Computed values

indium(II) telluride (InTe) (space group R3m, no. 160) by PET-MAD-S 1.6+D3(BJ) (machine-learned potential) -> volume 35.2 Å³ per atom [experiment: InTe (Fm-3m): volume = 29.22 Å³/atom (diffraction)]